Simulation summary

[mTASK] CrTaF6 (space group I4/mmm): maximum atom-resolved spin moment = 4.329 Bohr magnetons
[SevenNet-0 (machine-learned potential)] K₂CaH₄ (space group I4/mmm): isotropic shear modulus μ (Hill approximation) = 13.45 GPa, aggregate Young's modulus Y (VRH) = 33.04 GPa, C11 = 53.81 GPa, C12 = 9.19 GPa, C13 = 8.61 GPa, C33 = 29.21 GPa
[PBEsol] TiGeO₄ (space group Cmmm), in the unit cell of SnGeO₄: isotropic shear modulus μ (Hill approximation) = 102.5 GPa, aggregate Young's modulus Y (VRH) = 250.4 GPa, isotropic Poisson ratio (VRH) = 0.221, polycrystalline longitudinal elastic wave velocity vl = 7.779 km s⁻¹, polycrystalline shear wave velocity = 4.656 km s⁻¹
[HSE06+D3(BJ)] P₄SO₆ (space group P2₁/c), external pressure of 2 GPa: calculated bandgap = 4.04 eV
[vdW-DF2] CsCl-type PuSe: N(E) within ~0.2 eV of EF = 1.151 states/eV per atom, avg. Fermi velocity vF = 1.537 10⁵ m/s, electron spin polarization in an energy window around EF = 96.85 %, isotropic shear modulus μ (Hill approximation) = 25.04 GPa, aggregate Young's modulus Y (VRH) = 65.55 GPa, C11 = 102.0 GPa
[HISS+SOC] YPt2Ge2 (space group P4/nmm), at 6 GPa: calculated bandgap = 0.00 eV
[MACE-MPA-0 (machine-learned potential)] V (space group Im3̄m), uniaxial strain ∥ [111]: +0.75%: volume per atom = 13.2 Å3/atom [experimental value: unstrained V (Im-3m): volume 13.88 Å³/atom (diffraction)]
[PBEsol] ordered Cs₁.₅Na₀.₅S (space group P4̄m2) (remark: without LO-TO splitting): ω_max(Γ) = 179 cm-1
[r2SCAN] ordered Ta₀.₅Nb₀.₅C (space group P6̄m2), external pressure of 10 GPa: N(E) within ~0.2 eV of EF = 0.344 states/eV per atom, avg. Fermi velocity vF = 4.860 10⁵ m/s
[r2SCAN50] SrPbLa₂CoTe₂O₁₂ (space group R3), in the unit cell of BaSrLa₂CoTe₂O₁₂: calculated bandgap = 7.22 eV
[HSE06] Ti₂RuNiSb₂ (space group I4̄2d): calculated bandgap = 0.79 eV
[HISS] NbCo₆Cu₅ (space group Cmmm) (remark: doubtful: it relaxed to a cell whose proportions differ from the given one's by over 8%): calculated bandgap = 0.00 eV
[PBEsol] Ti₂Rh (space group I4/mmm), external pressure of 5 GPa: N(E) within ~0.2 eV of EF = 0.448 states/eV per atom, avg. Fermi velocity vF = 4.362 10⁵ m/s
[rMS-RPBEl] NbRu₂Al₃ (space group P4/mmm): calculated bandgap = 0.00 eV
[PBEsol] CoSn₂ (space group I4/mcm), uniaxial strain ∥ [001]: -1.5%: N(E) within ~0.2 eV of EF = 0.468 states/eV per atom, energy relative to the unstrained structure = 2.281 meV atom⁻¹, uniaxial stress (tension positive) = -2.944 GPa
[HSE06] FeC₆Ge₂N₆ (space group P3̄) (remark: doubtful: the cell's symmetry or starting geometry may have kept it from a lower structure): calculated bandgap = 5.04 eV